Computed values

Compound & Symmetry & Case & Theory & Remark & Result & experimental value \\
\hline
Rb2LiRhCl6 & P-3m1 & - & PET-MAD-S 1.6 (machine-learned potential) & - & ΔH$_{f}$ -1.7 eV/atom & - \\
AlLu$_{2}$ScO$_{6}$ & R3 & - & SevenNet-0 (machine-learned potential) & without LO-TO splitting & top zone-centre optical mode 644 cm⁻¹ & - \\
GaS & R3m & - & PBE0@PBE & - & calculated minimum direct band gap 3.157 eV & GaS (P63/mmc): smallest direct gap 2.79 eV (powder, diffuse reflectance) \\
InSc$_{5}$N$_{6}$ & P4/mmm & - & PET-MAD-S 1.6 (machine-learned potential) & - & elastic stiffness constant C$_{44}$ 154.9 GPa; isotropic Poisson ratio (VRH) 0.195; v$_{L}$ (polycrystal) 8.784 km/s; v$_{t}$ (polycrystal) 5.408 km/s; Debye temperature from elastic constants 787.1 K & - \\
Sn$_{4}$GeSTe$_{4}$ & R3m & - & PBEsol0 & - & calculated minimum direct band gap 0.924 eV & - \\
BaCaF4 & P4/mmm & +2% biaxial strain in the (001) plane & MACE-MPA-0 (machine-learned potential) & - & mean atomic volume 18 A^3/atom & - \\
rock-salt cadmium telluride & - & +1% (001) biaxial strain, out-of-plane dimension fixed & DFT (PBE) & doubtful & Fermi-level density of states 0.532 states/eV per atom & - \\
InScN$_{2}$ & C2/m & - & DFT (PBEsol) & - & mean atomic volume 12 A^3/atom & - \\
Co$_{10}$TiCa & P6/mmm & biaxial ε$_{∥}$ = -3%, (0001) plane & DFT (PBE) & doubtful & net magnetization 1.1 Bohr magnetons per atom & - \\
AuPd3Sn4 & C2/m & - & DFT (PBEsol) & - & electronic density of states near the Fermi level (within about 0.2 eV) 0.453 states/eV per atom & - \\
Ti$_{4}$HfSe$_{10}$ & P$\bar{3}$m1 & under 1.5 GPa pressure & WC & - & electronic density of states near the Fermi level (within about 0.4 eV) 0.293 states/eV per atom & - \\
CoMgO$_{2}$ & Pmn2$_{1}$ & - & MACE-MPA-0 (machine-learned potential) & not the ground state & lowest zone-center optical phonon frequency (negative if imaginary) 98.99 cm⁻¹ & - \\
Ag$_{5}$LaBa$_{2}$S$_{6}$ & C2/m & biaxial ε$_{∥}$ = +1.2%, (001) plane & CHGNet 0.3.0 (machine-learned potential) & - & energy relative to the unstrained structure 1.143 meV/atom; average in-plane stress (tensile positive) 0.582 GPa & - \\
NaAlTe2 & I4/mcm & +4.5% uniaxial strain along [100] & SCAN & - & energy relative to the unstrained structure -0.450 meV/atom; uniaxial stress (+ tensile, − compressive) -0.040 GPa & - \\
KO$_{3}$Cl & Pnma & [001]–[100] shear strain: +2.25% & r2SCAN meta-GGA & doubtful & average electron effective mass 2.86 m_0 & - \\
VPtSe4 & C2/m & - & vdW-DF2 & doubtful: it includes the strain energy of another functional's geometry & ΔH$_{f}$ -0.3 eV/atom & - \\
MnVCS & P3m1 & +2.4% biaxial strain in the (0001) plane & PET-OMat-S (machine-learned potential) & - & energy relative to the unstrained structure 12.61 meV/atom; average in-plane stress (tensile positive) 7.253 GPa & - \\
thortveitite (Sc2Si2O7) & C2/m & +2% biaxial strain in the (001) plane & PET-OMAD-S (machine-learned potential) & - & mean atomic volume 12 A^3/atom & unstrained Sc2Si2O7 (C2/m): volume 11.47 Å³/atom (diffraction) \\
CoNi2Al3 & P21/m & - & revPBE & - & electronic density of states near the Fermi level (within about 0.4 eV) 0.542 states/eV per atom & - \\
InGa3P4 & R3m & +2.4% uniaxial strain along [1-100], other dimensions held & PET-OMat-S (machine-learned potential) & - & energy relative to the unstrained structure 5.099 meV/atom; uniaxial stress (+ tensile, − compressive) 2.982 GPa & - \\
Ni$_{2}$PtCo & P4mm & - & WC & - & net magnetization 0.9 Bohr magnetons per atom & - \\
GeSi$_{3}$O$_{8}$ & C2 & - & DFT (PBEsol) & without LO-TO splitting & top zone-centre optical mode 1157 cm⁻¹ & - \\
GeO2 & Fm-3m & - & r2SCAN+D3(BJ) & - & electronic density of states near the Fermi level (within about 0.2 eV) 0.026 states/eV per atom & - \\
α-cristobalite SiO2 & P41212 & -1.5% biaxial strain in the (001) plane & HSE03 & - & calculated minimum direct band gap 7.184 eV & unstrained SiO2 (P42/mnm): optical gap 8.75 eV (single crystal, 290 K, optical absorption threshold) \\